When Si (C2/m) is calculated with DD-r2SCANH, the computed smallest direct gap is 1.106 eV. In the lab, Si (Fd-3m) shows a smallest direct gap of 3.3 eV (approximate direct optical transition threshold). We ran evGW0@r2SCAN on C10H6B2F4N4 (C2/m) (at p = 6 GPa) and found that its computed smallest direct gap is 6.519 eV. When C16H10ZnN4O2 (P-1) is calculated with RS-DDH, the computed smallest direct gap is 4.616 eV. When GeSb6S10 (R-3m) (at 1 GPa) is calculated with HLE17, the computed smallest direct gap is 0.852 eV. When SrB2PbSe6 (R-3) is calculated with HSE06 hybrid DFT, the computed smallest direct gap is 0.441 eV. We ran HSE06 hybrid DFT on Ag2SnS2Te (Cmc21) (uniaxial [100] strain of +0.5%) and found that its computed smallest direct gap is 1.211 eV, its strain-induced change in total energy is 0.074 meV per atom and its applied uniaxial stress (σ > 0 for tension) is 0.209 GPa. When ordered Cs0.5Na0.5MgSb0.75As0.25 (I4mm) is calculated with HSE06 hybrid DFT, the computed smallest direct gap is 1.311 eV, the m_h* (harmonic average over directions) is 0.504 m_0, the polycrystalline shear modulus in the Voigt-Reuss-Hill approximation is 9.06 GPa, the VRH-averaged elastic modulus E is 23.22 GPa, the elastic tensor component C11 is 43.15 GPa and the elastic tensor component C12 is 12.91 GPa. We ran RS-DDH on ordered Ba0.5Sr0.5Bi2O4 (Cm) and found that its computed smallest direct gap is 4.192 eV. We ran HSEsol on tetragonal AgGaS2 and found that its computed smallest direct gap is 2.133 eV. As measured, it has a band gap of 2.73 eV (direct). When the magnesium tin oxide Mg2Sn3O8 (C2/m) (at the lattice parameters of Mg2Ru3O8) is calculated with HSE06 hybrid DFT, the computed smallest direct gap is 4.962 eV. When Bi2Sb4O8BrCl (I4/mmm) is calculated with GW (G₀W₀@HSE06), the computed smallest direct gap is 2.725 eV. We ran evGW0@r2SCAN on the calcium aluminum sulfide CaAl2S4 (I422) and found that its computed smallest direct gap is 5.927 eV. When CaAl2S4 (Fddd) is measured, the optical gap is 4.83 eV (at 13 K, by optical absorption, on a single crystal). When In2Al4As5Sb (P3m1) is calculated with B3PW91, the computed smallest direct gap is 1.446 eV. We ran GLLB-SC on ordered Hf0.5Zr0.5OSe (Pmm2) and found that its computed smallest direct gap is 2.031 eV. We ran r2SCAN+D3(BJ) on the zirconium molybdenum oxide ZrMo2O8 (P-3m1) (under uniaxial strain of +2% in the [1-100] direction, other dimensions fixed) and found that its computed smallest direct gap is 3.619 eV. We ran HSE06 hybrid DFT on ordered RbO2I0.25Cl0.75 (Imm2) (uniaxial [010] strain of -2%) and found that its computed smallest direct gap is 3.101 eV. When ordered Hf0.5Zr0.5Mo2O8 (Pm) (+1.6% (001) biaxial strain) is calculated with HSE06 hybrid DFT, the computed smallest direct gap is 4.871 eV. We ran MVS on Cs2Tl3I2Br3 (C2/m) and found that its computed smallest direct gap is 3.219 eV. We ran RS-DDH on rock-salt YN (Fm-3m) (-1% biaxial strain in the (111) plane) and found that its computed smallest direct gap is 1.218 eV. Experiment gives unstrained YN (Fm-3m) a smallest direct gap of 1.45 eV (powder, optical absorption edge). When C6H4ClNO2 (P1) is calculated with r2SCAN+D3(BJ), the computed smallest direct gap is 3.635 eV. We ran DD-r2SCANH on NaYSSe (R3m) (shear strain of +1.5% between the [0001] and [1-100] directions) and found that its computed smallest direct gap is 4.340 eV and its median photon energy of the optical transitions is 7.480 eV. We ran HSE06 hybrid DFT on Bi2S3 (P31c) (+1.6% biaxial strain in the (0001) plane, other dimensions held) and found that its computed smallest direct gap is 1.958 eV, its m_h* (harmonic average over directions) is 1.351 m_0, its strain-induced change in total energy is 1.766 meV per atom and its ⟨σ_∥⟩ (tension positive) is 0.709 GPa. In the lab, Bi2S3 (Pnma) shows a smallest direct gap of 1.7 eV (electrodeposited film). When the potassium lanthanum hafnium oxide KLaHf2O6 (Fm-3m) is calculated with PBE0@PBE, the computed smallest direct gap is 5.659 eV. When the sodium cadmium arsenide Na4CdAs2 (R-3m) (+1.2% (0001) biaxial strain) is calculated with DD-RSH-CAM, the computed smallest direct gap is 1.544 eV.